C6H7O3F (P1): calculated and measured properties

### Volume
| source | value | notes |
|---|---|---|
| PET-OMat-S+D3(BJ) (machine-learned potential) | 8.386 Å³/atom | calculated |
| HSE06+D3 | 8.28 Å³/atom | calculated |
| r2SCAN+rVV10 | 7.93 Å³/atom | calculated |
| r2SCAN+D3(BJ) | 8.084 Å³/atom | calculated |
| rVV10 | 8.059 Å³/atom | calculated |
| expt. | 8.39 Å³/atom | 150 K, diffraction |